crystal	space group	case	theory	remark	result	measured
Fe2CoNi	P-6m2	-	SevenNet-0 (machine-learned potential)	without LO-TO splitting	highest-frequency Γ mode without LO–TO splitting 294 cm⁻¹	-
HfMoTi₂O₈	No. 89	-	BLYP	doubtful: it includes the strain energy of another functional's geometry	formation energy -2.85 eV/atom	-
Hg₂AsF	No. 160	at 2 GPa	PBE	-	mean density of states in a window of roughly ±0.2 eV centred on EF 0.221 states/eV per atom; mean magnitude of the group velocity on the Fermi surface 5.095 10⁵ m/s	-
AgBiO₂	No. 12	-	PBEsol	-	theoretical band-gap energy 1.07 eV	-
PdNi₃GeSi	No. 156	-	PET-OMat-S (machine-learned potential)	without LO-TO splitting	highest-frequency Γ mode without LO–TO splitting 351 cm⁻¹	-
CrNiTe₂	No. 164	-	PBEsol	-	net magnetic moment μ 0.66 μB/atom	-
NaLiSb₂Se₄	No. 25	+2% uniaxial strain along [001], other dimensions held	HSE06	-	theoretical Eg (direct) 0.565 eV	-
NbMoTe4	P-6m2	-	PBE	-	mean density of states in a window of roughly ±0.2 eV centred on EF 0.536 states/eV per atom	-
delafossite CuRhO₂	No. 166	-1.5% biaxial strain in the (0001) plane	PBEsol	doubtful	low-frequency dielectric constant 13.9	-
MoCr₃O₈	No. 65	-	PBEsol	doubtful: it includes the strain energy of another functional's geometry	formation energy -2.00 eV/atom	-
LiCoOSe	No. 160	-	PBE+U	-	V/N 12.9 A^3/atom	-
SnZnTe₂	No. 166	-	MACE-MPA-0 (machine-learned potential)	-	V/N 28.0 A^3/atom	-
cubic perovskite CaSnO3	Pm-3m	-	revTPSS	doubtful	hole effective mass (harmonic mean over directions) 1.011 m0	-
Co₂GeSi	No. 31	-	PBEsol	-	net magnetic moment μ 0.13 μB/atom	-
Ni₂AsSb	No. 187	at 8 GPa	PBE	-	relative change in volume ΔV/V0 -5.609 %	-
LaYO₃ (lanthanum yttrium oxide)	No. 156	-	SevenNet-l3i5 (machine-learned potential)	-	V/N 15.3 A^3/atom	-
AgCuS (silver copper sulfide)	No. 129	at 12 GPa	PBEsol	-	a 3.764 angstrom; unit-cell parameter c 5.933 angstrom; density 8.039 g/cm^3; average distance from each atom to its closest neighbor 2.410 angstrom; min. Ag–1NN distance 2.480 angstrom; first-shell Ag bond distance (max.) 2.749 angstrom	AgCuS (stromeyerite, Cmcm) at ambient pressure: density 6.26 g/cm³ (from X-ray cell)
YSn₂Pb	No. 123	-	LDA	-	min. optical phonon freq. at Γ (imag. as negative) 66.50 cm⁻¹	-
NaNbO₃ (sodium niobate)	No. 161	-	PBE	-	V/N 12.4 A^3/atom	volume 11.93 Å³/atom (84 K, diffraction)
Fe₃TeO₆	No. 146	-0.75% uniaxial strain along [0001]	SevenNet-0 (machine-learned potential)	-	elastic strain energy 0.196 meV atom⁻¹; uniaxial stress (tension positive) -0.748 GPa	-
GeWO5	I4mm	on the lattice of SnWO5	PBEsol	-	average distance from each atom to its closest neighbor 1.900 angstrom; mean Ge-site bond distance (CN = 5) 1.930 angstrom	-
Si₃Ge₂Sn	No. 156	+2.4% biaxial strain in the (10-10) plane	PBE	-	V/N 25.2 A^3/atom	-
Cd₂SeTe	No. 156	+3% biaxial strain in the (0001) plane, other dimensions held	PBE	without LO-TO splitting	highest-frequency Γ mode without LO–TO splitting 154 cm⁻¹	-
Ru₃Ga₄	No. 12	-	PBEsol	-	V/N 16.2 A^3/atom	-